Calculated properties

In experiments on Ru2Si3 (P-4c2), the volume is 13.47 Å³/atom (diffraction). Within rMS-RPBEl, ruthenium sesquisilicide in P63/mmc, no. 194 is found to have a cell volume per atom of 15 Å3/atom.